In4N3P (P3m1) / PET-OMat-S (machine-learned potential) / volume: 18 Å³ per atom
TaSi<sub>2</sub>CGe<sub>2</sub> (Cm) / PET-OMAD-S (machine-learned potential) / volume: 17 Å³ per atom
Nb<sub>2</sub>NaKO<sub>6</sub> (R3) / SevenNet-0 (machine-learned potential) / volume: 15 Å³ per atom
GeSi4C4Sn (P3m1), -0.75% biaxial strain in the (0001) plane / GFN1-xTB (tight binding) / volume: 13 Å³ per atom
Ni<sub>6</sub>FeMn (P4/mmm) / DFT (PBE) / volume: 11 Å³ per atom
Zr<sub>2</sub>Hf<sub>2</sub>C<sub>3</sub>N (R-3m), under biaxial strain of -1.2% in the (0001) plane / DFT (PBE) / volume: 12 Å³ per atom
purple gold (Al<sub>2</sub>Au), at 10 GPa / DFT (PBEsol) / volume: 17 Å³ per atom; vs lab value: Al2Au (Fm-3m) at ambient pressure: volume 18.00 Å³/atom (diffraction)
InAl4Sb5 (R3m), at 3 GPa / DFT (PBEsol) / volume: 29 Å³ per atom